First-principles data

Measurements on Ni2P (hexagonal, P-62m) find a formation enthalpy of -184.9 kJ/mol (298 K). According to PET-OMat-S (machine-learned potential), Ni$_{2}$P [Fm-3m, No. 225] has a formation energy of -0.50 eV/atom.
According to DFT (PBEsol), Hf$_{4}$PtZn [Cmmm, No. 65] (remark: without LO-TO splitting) has a highest zone-center phonon of 177 cm-1.
According to PET-OMAD-S (machine-learned potential), HfZrIn [P6$_{3}$/mmc, No. 194] has an elastic Debye temperature of 263.1 K.
According to MACE-MPA-0 (machine-learned potential), LaPtSbO$_{6}$ [P312, No. 149] ((0001)-plane biaxial strain: -0.8%) has a volume of 14.2 Å³/atom.
According to DFT (PBEsol), Y$_{2}$S [P6$_{3}$mc, No. 186] (same cell size and shape as Sc$_{2}$S) has a resistivity at 300 K of 50.5 μΩ cm.
According to DFT (PBEsol), TiGeO$_{4}$ [I-4m2, No. 119] ((001)-plane biaxial strain: -1%) has a volume of 11.0 Å³/atom.
According to r2SCAN meta-GGA, CsHF [C2/m, No. 12] (+0.75% axial strain in the [100] direction) (remark: without LO-TO splitting) has a highest zone-center phonon of 4234 cm-1.
According to r2SCAN meta-GGA, SnSi2Ge [Cm] has a volume of 24.1 Å³/atom.
At the rMS-RPBEl level, LaCoSi [P4/nmm] shows a calculated band gap of 0.00 eV.
At the PET-OMAD-S (machine-learned potential) level, Ta$_{2}$WNb [F-43m, No. 216] shows a longitudinal speed of sound in a polycrystal of 3.891 km/s, a transverse speed of sound in a polycrystal of 1.445 km/s and an elastic Debye temperature of 189.8 K.
According to r2SCAN meta-GGA, Al$_{4}$P$_{3}$Sb [I-42m, No. 121] has a formation energy of -0.58 eV/atom.
According to DFT (PBEsol), Sr$_{2}$CuCoSi$_{2}$ [P-4m2, No. 115] has a formation energy of -0.37 eV/atom.
According to DFT (PBEsol), Mo$_{2}$WRh$_{5}$ [Amm2, No. 38] has a formation energy of -0.24 eV/atom.
According to DFT (PBEsol), Hf$_{3}$ZrTi$_{2}$Au$_{3}$Cu$_{3}$ [Cmm2, No. 35] has a volume of 16.9 Å³/atom.
At the MS-PBEl level, YAgGe [P6$_{3}$mc, No. 186] shows a formation energy of -0.71 eV/atom.
According to r2SCAN meta-GGA, InSc$_{2}$AlSb$_{4}$ [R3m, No. 160] has a calculated smallest direct gap of 1.115 eV.
At the SevenNet-l3i5 (machine-learned potential) level, VNb$_{2}$Rh$_{3}$ [P4/mmm, No. 123] shows an elastic constant C44 of 75.24 GPa, a Poisson's ratio (Hill average) of 0.390, a longitudinal speed of sound in a polycrystal of 5.518 km/s, a transverse speed of sound in a polycrystal of 2.339 km/s and an elastic Debye temperature of 317.5 K.
According to DFT (PBEsol), Ba$_{2}$AuP [R3m, No. 160] (remark: doubtful) has a mean electronic relative permittivity of 11.29, a mean lattice thermal conductivity at 300 K of 0.929 W/(m K), a lattice thermal conductivity across the c axis at 300 K of 0.971 W/(m K), a lattice thermal conductivity along the c axis at 300 K of 0.844 W/(m K), a mean lattice thermal conductivity at 300 K with a single isotope of each element of 0.929 W/(m K) and a long-wavelength refractive index (mean over directions) of 3.361.
At the DFT (PBEsol) level, Sr$_{2}$Zn$_{3}$ [P-3m1, No. 164] (remark: doubtful) shows a Drude plasma energy (along c) of 3.249 eV.
According to HSE06 hybrid DFT, TaNbWZn [I4/mmm, No. 139] has a calculated band gap of 0.00 eV.
As measured, unstrained Zn2SiO4 (R-3) has a volume of 12.52 Å³/atom (diffraction). At the DFT (PBEsol) level, Zn$_{2}$SiO$_{4}$-III [Pnma, No. 62] ((010)-plane biaxial strain: +1%) shows a volume of 12.5 Å³/atom.
At the TPSS level, WMoPt4 [P4/mmm] (+2.4% uniaxial strain along [001]) shows a calculated band gap of 0.00 eV.
According to r2SCAN meta-GGA, SiSn [Imm2] (-4.5% uniaxial strain along [001]) has an energy relative to the unstrained cell of 13.62 meV/atom and a uniaxial stress, positive in tension of -3.310 GPa.
As measured, unstrained Li2O (Fm-3m) has a band gap of 8.0 eV. According to HISS, Li$_{2}$O [Pnma, No. 62] (+1% axial strain in the [010] direction) has a calculated band gap of 8.50 eV.